Calculations on ordered Hf<sub>0.5</sub>Zr<sub>0.5</sub>N (P4/mmm) (keeping the HfTiN<sub>2</sub> lattice) with PBE yield a nearest-neighbor distance averaged over all atoms of 2.204 angstrom and an average nearest-neighbor distance at the 6-coordinate Zr site of 2.208 angstrom.

Calculations on alpha-quartz germanium dioxide (at p = 4.5 GPa) with PET-OMat-S (machine-learned potential) yield a volume of 13 Å³/atom. Measurements on GeO2 (P3121) at ambient pressure find a volume of 13.54 Å³/atom (298 K, diffraction).

With MACE-MPA-0 (machine-learned potential), we obtain for ZnSiSb<sub>2</sub> (R3m) a formation energy from the elements of 0.1 eV atom⁻¹.

With PBE, we obtain for MoCrNi<sub>2</sub> (P4/mmm) (remark: doubtful; without LO-TO splitting) a highest-frequency Γ mode without LO–TO splitting of 258 cm⁻¹.

Calculations on Pd<sub>9</sub>In<sub>2</sub>Sn (P-3m1) with PET-OMat-S (machine-learned potential) yield a bulk modulus of 141 GPa.

With PET-OMat-S (machine-learned potential), we obtain for ThBi2 (P4/nmm) a lowest zone-center optical phonon frequency (negative if imaginary) of 38.09 cm⁻¹.

Calculations on RbKAl<sub>2</sub>Br<sub>8</sub> (Cmmm) with SevenNet-0 (machine-learned potential) yield a volume of 34 Å³/atom.

With LDA, we obtain for GaAlNP (P3m1) (-1% biaxial strain in the (0001) plane) a strain energy per atom of 2.363 meV per atom and a mean in-plane normal stress in the tension-positive convention of -2.662 GPa.

With PBEsol, we obtain for SrNi<sub>5</sub> (P6/mmm) a formation energy from the elements of 0.0 eV atom⁻¹.

With MACE-MPA-0 (machine-learned potential), we obtain for BaSrO2 (R-3m) (-1.5% biaxial strain in the (0001) plane) a volume of 19 Å³/atom.

Calculations on Pt6GaPb (P4/mmm) (+1% biaxial strain in the (100) plane) with r2SCAN yield an average DOS within approximately ±0.2 eV of the Fermi level of 0.488 states/eV per atom, a strain energy per atom of 1.973 meV per atom and a mean in-plane normal stress in the tension-positive convention of 1.867 GPa.

With PBEsol, we obtain for ordered PtS<sub>1.25</sub>Se<sub>0.75</sub> (Cm) a theoretical E<sub>g</sub> (direct) of 0.886 eV.

Calculations on SrTiO3 (P63/mmc) (+2% uniaxial strain along [1-100], other dimensions held) with rigid-ion Morse (force field) yield a strain energy per atom of 3.755 meV per atom and a uniaxial stress (tension positive) of 4.691 GPa.

With r2SCAN, we obtain for B-vanadium pentoxide a density of 4.236 g cm⁻³, a nearest-neighbor distance averaged over all atoms of 1.701 angstrom, a unit-cell parameter a of 11.88 angstrom, a cell parameter along the b axis of 4.649 angstrom, a unit-cell edge length c of 5.319 angstrom and a ∠(a, c) of the conventional cell of 103.8 deg. When it is measured, a = 11.964, b = 4.699, c = 5.325 Å (powder, on the paper's own axes). When V2O5 (Pmmn) is measured, the density is 3367 kg/m³ (298 K).

Calculations on TiMo<sub>3</sub>Ge<sub>8</sub> (Pm) (-2% axial strain in the [100] direction) with PBEsol yield an average DOS within approximately ±0.4 eV of the Fermi level of 0.371 states/eV per atom, a strain energy per atom of 4.539 meV per atom and a uniaxial stress (tension positive) of -4.694 GPa.

Calculations on ordered In<sub>0.5</sub>Ga<sub>0.5</sub>P (P3m1) (+1% axial strain in the [0001] direction) with PBEsol+D3(BJ) yield a theoretical band gap of 0.7 eV. As measured, unstrained In0.5Ga0.5P (alloy, F-43m) has a band gap of 1.9 eV (298 K, direct, random alloy (disordered Ga/In)).

With MACE-MPA-0 (machine-learned potential), we obtain for Sc<sub>2</sub>O<sub>2</sub>Te (I4/mmm) a lowest zone-center optical phonon frequency (negative if imaginary) of 47.57 cm⁻¹.

Calculations on ordered W<sub>0.75</sub>Mo<sub>0.25</sub> (Pm-3n) with PBEsol yield a volume of 16 Å³/atom.

With GFN1-xTB (tight binding), we obtain for anatase titanium dioxide (I4<sub>1</sub>/amd) ((100) biaxial strain, ε = +1.6%) a volume of 10 Å³/atom. Experimentally, unstrained TiO2 (I41/amd) has a volume of 11.36 Å³/atom (diffraction).

With PET-OMat-S (machine-learned potential), we obtain for wurtzite indium phosphide (P6<sub>3</sub>mc) (+3% axial strain in the [0001] direction) (remark: without LO-TO splitting) a highest-frequency Γ mode without LO–TO splitting of 299 cm⁻¹. Experiment gives unstrained InP (zincblende, F-43m) a highest zone-centre phonon of 308.2 cm⁻¹ (4.2 K, quoted from earlier work).

With r²SCAN+D3(BJ), we obtain for HfSn<sub>3</sub>S<sub>8</sub> (C2/m) ((100) biaxial strain, ε = +1.5%) a longest center-to-vertex distance in the S coordination polyhedron of 2.602 angstrom and a perpendicular strain ε<sub>⊥</sub> along the (100) normal of -1.096 %.

With HSE06@PBE, we obtain for wurtzite cadmium sulfide (starting from the wurtzite structure) a theoretical E<sub>g</sub> (direct) of 2.044 eV. When it is measured, the band gap is 2.4 eV (bulk).

With r²SCAN+D3(BJ), we obtain for ordered W<sub>0.25</sub>Mo<sub>0.75</sub>S<sub>2</sub> (Imm2) (-3% strain along [001], no Poisson relaxation) a strain energy per atom of 13.02 meV per atom and a uniaxial stress (tension positive) of -7.858 GPa.

With PET-OMat-S (machine-learned potential), we obtain for Sr2FeO3Cl (P4/nmm) (-1.5% uniaxial strain along [110]) a strain energy per atom of 1.869 meV per atom and a uniaxial stress (tension positive) of -2.408 GPa.

Calculations on Ge3Si (P-6m2) (-1.5% uniaxial strain along [0001]) with Tersoff (force field) (remark: without LO-TO splitting) yield a highest-frequency Γ mode without LO–TO splitting of 438 cm⁻¹.

Calculations on In<sub>6</sub>WO<sub>12</sub> (R-3) ((0001) biaxial strain, ε = -0.75%) with PBEsol yield a perpendicular strain ε<sub>⊥</sub> along the (0001) normal of 0.684 %.

Calculations on TiNb<sub>3</sub>Al<sub>2</sub>C<sub>2</sub> (P3m1) ((0001)-plane biaxial strain: +2.4%, cell clamped out of plane) with PET-MAD-S 1.6 (machine-learned potential) yield a strain energy per atom of 18.79 meV per atom and a mean in-plane normal stress in the tension-positive convention of 8.268 GPa.

Calculations on Au<sub>4</sub>Ni<sub>2</sub>Pd<sub>3</sub>Sb<sub>3</sub> (P3m1) with PBE yield an average DOS within approximately ±0.4 eV of the Fermi level of 0.756 states/eV per atom, a spin polarization near the Fermi level of -24.32 % and a maximum site-projected spin moment of 0.697 μB.

Calculations on In<sub>3</sub>AlGa<sub>2</sub>P<sub>3</sub>As<sub>3</sub> (P31m) (ordered P31m structure with 33% unlike-atom pairs) with PBE yield a volume of 25 Å³/atom.

With PBEsol, we obtain for InGaScAlO<sub>6</sub> (Cm) ((001) biaxial strain, ε = +2.4%) a longest center-to-vertex distance in the O coordination polyhedron of 2.103 angstrom and a perpendicular strain ε<sub>⊥</sub> along the (001) normal of -1.439 %.

With r2SCAN, we obtain for In<sub>3</sub>Sn (Cmmm) ((010) biaxial strain, ε = -0.75%) a volume of 26 Å³/atom.

With optB88-vdW, we obtain for W<sub>3</sub>Mo<sub>4</sub> (R-3m) an average DOS within approximately ±0.2 eV of the Fermi level of 0.798 states/eV per atom.